{"compound": "Mg₂GeO₄ (magnesium orthogermanate)", "space_group": "Pbam, orthorhombic", "system": "(010) face, film thickness 9.0 Å", "method": "HSE06 hybrid DFT", "γ_surf [J/m²]": 1.33}
{"compound": "MnFeNi₂ intermetallic", "space_group": "R3m, rhombohedral", "method": "GGA-PBEsol", "remark": "doubtful", "density of states within about 0.2 eV of the Fermi energy [states/eV per atom]": 1.354, "average v_F [10⁵ m/s]": 2.649, "electron spin polarization in an energy window around E_F [%]": -4.00, "Hill shear modulus [GPa]": 121.4, "VRH Young's modulus [GPa]": 305.4, "C11 [GPa]": 417.1}
{"compound": "Rh₂CuAl₃ intermetallic", "space_group": "P4/mmm, tetragonal", "method": "vdW-DF-cx", "density of states within about 0.2 eV of the Fermi energy [states/eV per atom]": 0.232}
{"compound": "Ba₂Cu₃O₅ (barium copper oxide)", "space_group": "C2/m, monoclinic", "system": "Zn_Cu defect (4-fold site), 1 of 15 replaced", "method": "r2SCAN meta-GGA", "a [angstrom]": 5.504, "b [angstrom]": 18.33, "c [angstrom]": 3.782, "average distance from the dopant site to its 4 nearest neighbors [angstrom]": 2.012, "lattice volume change on a per-atom basis [%]": 0.633}
{"compound": "HfGeO₄ (hafnium germanate)", "space_group": "P4/nbm, tetragonal", "method": "GGA-PBEsol", "remark": "doubtful", "hole effective mass m_h* harmonically averaged over directions [m_e]": 3.186}
{"compound": "ScBi₇O₄S₈", "space_group": "I4mm, tetragonal", "method": "r²SCAN+D3(BJ)", "volume per atom [Å^3/atom]": 21.3}
{"compound": "Mg₄YPt₂ intermetallic", "space_group": "P4₂/mnm, tetragonal", "system": "V_Pt⁰ defect, vs. pure elements, 28 atoms/cell", "method": "r²SCAN+SOC", "remark": "doubtful: it includes the strain energy of another functional's geometry", "energy of formation [eV]": 2.76}
{"compound": "ZrNi2In5", "space_group": "I4/mmm", "system": "(100) surface, 4.3 Å film", "method": "r2SCAN meta-GGA", "work function [eV]": 4.14}
{"compound": "Zn4Sn2SiGeN8", "space_group": "Pm", "method": "AM05", "remark": "doubtful: it includes the strain energy of another functional's geometry", "E_form [eV per atom]": -0.36}
{"compound": "TiPdNiAl intermetallic", "space_group": "F4̄3m, cubic", "method": "HSE06 hybrid DFT", "density of states within about 0.2 eV of the Fermi energy [states/eV per atom]": 0.626, "average v_F [10⁵ m/s]": 4.216}
{"compound": "MgSeO₄ (magnesium selenate)", "space_group": "I4̄, tetragonal", "system": "(100) face, film thickness 5.4 Å", "method": "N12-SX", "electron affinity [eV]": 3.73}
{"compound": "YZn₁₂ intermetallic", "space_group": "C2/m, monoclinic", "system": "Au_Zn defect (site 3 of 3), 1 of 24 replaced", "method": "DFT-LDA", "density of states within about 0.4 eV of the Fermi energy [states/eV per atom]": 0.242}
{"compound": "Mn2Au3Al", "space_group": "P4mm", "system": "(110) surface, 7.1 Å film", "method": "optB88-vdW", "work function [eV]": 4.71}
{"compound": "TiAl₂ intermetallic", "space_group": "Pmmn, orthorhombic", "system": "(001) face, film thickness 8.4 Å", "method": "GGA-PBEsol", "density of states within about 0.2 eV of the Fermi energy [states/eV per atom]": 0.873}
{"compound": "scheelite-type LuVO4", "space_group": "I41/a", "system": "Ge substituting for V, 1 in 4", "method": "CAM-B3LYP", "remark": "doubtful: a hybrid seldom loses a moment, so this one has probably kept a false state from its start", "computed widest band gap in the vicinity of the Fermi level [eV]": 5.288, "computed energy gap between occupied and unoccupied states [eV]": 0.000, "total magnetic moment per cell [μ_B]": 0.000, "largest on-site spin moment [μ_B]": 0.000, "observed": "undoped LuVO4 (I41/amd): band gap 3.76 eV (optical absorption)"}
{"compound": "Ca4Ir4Ga2SiGe", "space_group": "I4mm", "method": "r²SCAN+SOC", "E_form [eV per atom]": -0.74}
{"compound": "Mg₆LaSc intermetallic", "space_group": "P4/mmm, tetragonal", "system": "Sc_La⁰ defect, 32-atom supercell", "method": "mBEEF", "density of states within about 0.4 eV of the Fermi energy [states/eV per atom]": 0.519}
{"compound": "Fe₂Pt₂Ni₅ intermetallic", "space_group": "C2/m, monoclinic", "method": "r2SCAN meta-GGA", "magnetization M [Bohr magnetons per atom]": 1.17}
{"compound": "Hf₂Mo₃Si₄ (hafnium molybdenum silicide)", "space_group": "P2₁/c, monoclinic", "system": "(100) face, film thickness 12.5 Å", "method": "WC", "remark": "doubtful: it includes the strain energy of another functional's geometry", "γ_surf [J/m²]": 2.20}
{"compound": "MgIn₂ intermetallic", "space_group": "Cm, monoclinic", "system": "(010) face, film thickness 5.0 Å", "method": "HSE06 hybrid DFT", "remark": "doubtful: it includes the strain energy of another functional's geometry", "γ_surf [J/m²]": 0.50}
{"compound": "Mg3Y3Ir2Al", "space_group": "P31m", "system": "Pd substituting for Ir, 1 in 6", "method": "r2SCAN meta-GGA", "a [angstrom]": 7.314, "c [angstrom]": 4.190, "average distance from the dopant site to its 9 nearest neighbors [angstrom]": 2.998, "lattice volume change on a per-atom basis [%]": 0.830}
{"compound": "Cs₂CaSe₂ (cesium calcium selenide)", "space_group": "Ibam, orthorhombic", "method": "GW (G₀W₀@r²SCAN)", "computed minimum direct band gap [eV]": 4.073}
{"compound": "Ba₄SnPbBi₅ intermetallic", "space_group": "Pm, monoclinic", "method": "GGA-PBEsol", "longitudinal sound speed in the polycrystalline material [km s⁻¹]": 2.677, "polycrystalline shear wave velocity [km s⁻¹]": 1.422, "elastic-constant Debye temperature T_D [K]": 142.1}
{"compound": "La₃CuO₆ (lanthanum copper oxide)", "space_group": "P2/m, monoclinic", "system": "(110) face, film thickness 9.5 Å", "method": "HSE06 hybrid DFT", "VBM depth below vacuum [eV]": 6.05}
{"compound": "MgSc3In2", "system": "(110) film, about 8 Å thick, with Ga for the outermost In", "method": "HSEsol", "work function [eV]": 3.83}
{"compound": "CsTiTe2", "space_group": "C2/c", "system": "(001) surface, 5.9 Å film", "method": "GGA-PBEsol", "γ_surf [J/m²]": 0.55}
{"compound": "MnCo₂Si (manganese cobalt silicide)", "space_group": "P4/mmm, tetragonal", "system": "V_Mn⁰ defect, vs. pure elements, 32 atoms/cell", "method": "GGA-PBEsol", "energy of formation [eV]": 1.63}
{"compound": "Sn₂Ge₂SSe₇", "space_group": "P1, triclinic", "system": "Al_Ge defect (next to 6 Se), 1 of 4 replaced", "method": "r²SCAN+D3(BJ)+SOC", "remark": "doubtful: it includes the strain energy of another functional's geometry", "ΔE_sub [eV]": -1.39}
{"compound": "Ti3InO", "space_group": "Cmcm", "method": "r2SCAN meta-GGA", "a [angstrom]": 3.061, "b [angstrom]": 11.08, "c [angstrom]": 8.773}
{"compound": "NiCu₂Sn₄ intermetallic", "space_group": "C2/m, monoclinic", "system": "(010) face, film thickness 6.2 Å", "method": "HSE12", "computed VBM–CBM gap [eV]": 0.00}
{"compound": "BaCuBi intermetallic", "space_group": "P6̄m2, hexagonal", "system": "(112̄0) face, film thickness 9.3 Å", "method": "GGA-PBEsol", "computed minimum direct band gap [eV]": 0.332}
{"compound": "TiTa₅Al₂C₄ (titanium tantalum aluminum carbide)", "space_group": "P3m1, trigonal", "system": "Nb_Ti defect, 1 of 4 replaced", "method": "r²SCAN+SOC", "density of states within about 0.4 eV of the Fermi energy [states/eV per atom]": 0.261}